Formula & Symmetry & System & Method & Result & expt. \\
\hline
potassium molybdate & C2/m, #12 & - & PBEsol & volume 18.0 Å³/atom & volume = 18.21 Å³/atom (diffraction) \\
(001)-oriented WMo$_{2}$ surface & Fmmm, #69 & 20.0 Å thick & WC & density of states within about 0.2 eV of the Fermi level 0.695 states/eV per atom & - \\